| Formula | Space group | System | Method | Remark | Result | measured |
|---|---|---|---|---|---|---|
| hexagonal Mg₂Ga | P6̄2c | at 2 GPa | OFR2 | - | electronic density of states near the Fermi level (within about 0.4 eV) 0.317 states/eV per atom | - |
| tetragonal Hf₅Mn₄Cu | P4/mmm | - | DFT-PBEsol | - | electronic density of states near the Fermi level (within about 0.2 eV) 1.069 states/eV per atom; spin polarization around the Fermi energy -34.76 %; maximum local spin moment 0.902 μB | - |
| GeClBr | C2/m | at 2 GPa | DFT (LDA) | doubtful | harmonic mean of the directional hole effective masses 1.325 mₑ | - |
| tetragonal TiRuAl₅ | P4/mmm | -2% biaxial strain in the (001) plane | LAK | - | electronic density of states near the Fermi level (within about 0.2 eV) 0.343 states/eV per atom | - |
| trigonal W₃S₂Se₄ | P3m1 | - | HSE06+D3 | - | calculated minimum direct band gap 1.253 eV | - |
| rhombohedral SbBSe | R3̄m | +4.5% biaxial strain in the (0001) plane, other dimensions held | hybrid DFT (HSE06) | - | calculated energy gap 0.00 eV | - |
| rhombohedral Sr₃Bi₂ (tristrontium dibismuthide) | R3̄c | - | DFT (r2SCAN) | - | volume 46.4 Å^3/atom | - |
| L12 VCo₃ | - | - | MS-B86bl | - | volume 10.5 Å^3/atom | VCo3 (P6/mmm): volume = 11.21 Å³/atom (diffraction) |